SevenNet-0 (machine-learned potential) run on In6Rh2Pt in P-3m1 finished: enthalpy of formation = -0.29 eV atom⁻¹
PET-OMat-S (machine-learned potential) run on LaFeO3 in Imma finished: volume per atom = 12.5 Å^3/atom; vs experimental value: LaFeO3 (Pnma): volume = 12.14 Å³/atom (275 K, diffraction)
SevenNet-0 (machine-learned potential) run on InBPSb in P3m1 finished: Hill-averaged shear modulus GH = 20.40 GPa, polycrystalline Young's modulus (Hill) = 55.02 GPa, single-crystal elastic constant C11 = 94.05 GPa, single-crystal elastic constant C12 = 49.30 GPa, single-crystal elastic constant C13 = 32.86 GPa, single-crystal elastic constant C33 = 127.8 GPa
MEAM (force field) run on Co5Fe3 in Cmmm finished: frequency of the lowest Γ-point optical mode (negative values denote imaginary frequencies) = 78.34 cm^-1
r2SCAN+D3(BJ) run on C4H5IN2O in P-1 (remark: doubtful) finished: electron effective mass = 1.45 mₑ
DFT-PBEsol run on CoPtMn2 in I-4m2 (remark: doubtful: it relaxed to a cell whose proportions differ from the given one's by over 8%) finished: volume per atom = 12.2 Å^3/atom
OFR2 run on NbMoS4 in R3m (remark: doubtful: the average over energy may be far from the value at the Fermi level itself, and can even change the other way) finished: electronic density of states near the Fermi level (within about 0.2 eV) = 0.456 states/eV per atom
PET-OMAD-S (machine-learned potential) run on TaW3 in Immm finished: volume per atom = 16.1 Å^3/atom
SevenNet-l3i5 (machine-learned potential) run on Cr4HfSe8 in P-3m1 (remark: without LO-TO splitting) finished: highest optical phonon frequency at Γ = 289 cm^-1
DFT (r2SCAN) run on Ni2Ag2In5Bi in P3m1, -1.5% biaxial strain in the (0001) plane finished: volume per atom = 20.9 Å^3/atom
r2SCAN+rVV10 run on CoIrPt4Al8 in C2/m, -2.4% biaxial strain in the (010) plane finished: electronic density of states near the Fermi level (within about 0.4 eV) = 0.166 states/eV per atom
GLLB-SC run on beta-Ga2Se3, +1.8% shear strain between [100] and [010] finished: hole effective mass (harmonic mean over directions) = 0.415 mₑ
DFT (r2SCAN) run on TiSnTaS6 in P3m1, +0.5% uniaxial strain along [11-20] finished: calculated band-gap energy = 0.00 eV
DFT (LDA) run on Sr2Mo3O8 in C2/m, on the lattice of Sr2Ti3O8 (remark: doubtful: a control may not isolate what it is meant to, or may not be quite as described) finished: electronic density of states near the Fermi level (within about 0.4 eV) = 0.586 states/eV per atom
MS-PBEl run on Hf7P3 in P63mc (remark: doubtful: it includes the strain energy of another functional's geometry) finished: enthalpy of formation = -0.84 eV atom⁻¹
DFT-PBEsol run on CrRu2MoN4 in P-3m1 finished: electronic density of states near the Fermi level (within about 0.2 eV) = 0.943 states/eV per atom
EAM (force field) run on Fe4Pd4Ni5 in I4/m finished: bulk modulus K = 150 GPa
MACE-MPA-0 (machine-learned potential) run on Cu3AgO4 in Cmmm finished: Hill-averaged shear modulus GH = 20.28 GPa, polycrystalline Young's modulus (Hill) = 57.59 GPa, ω_max(Γ) of the simulation cell = 539.8 cm^-1, energy relative to the Fmmm ordering = 16.66 meV atom⁻¹, isotropic Poisson ratio (VRH) = 0.420, vL (polycrystal) = 4.855 km/s
DFT (r2SCAN) run on MgAl2O4 spinel in Fd-3m, -1.5% biaxial strain in the (110) plane (remark: doubtful: two programs disagree under PBEsol) finished: hole effective mass (harmonic mean over directions) = 1.871 mₑ
hybrid DFT (HSE06) run on La2Ti2HfZrPt4 in C222 (remark: without LO-TO splitting) finished: highest optical phonon frequency at Γ = 277 cm^-1
DFT (r2SCAN) run on ordered Ta2.75Nb0.25Cr in Pm-3m, +1% uniaxial strain along [111] finished: volume per atom = 16.4 Å^3/atom
mTASK run on C6H4ClNO in P21, at 1.5 GPa (remark: doubtful) finished: electron effective mass = 4.94 mₑ
r2SCAN+D4 run on Al2GaPAs2 in Imm2, +2.25% shear strain between [100] and [001] finished: calculated lowest direct bandgap = 2.072 eV
DFT-PBEsol run on Pt2ZnGe2 in P-3m1, at 6 GPa finished: calculated band-gap energy = 0.00 eV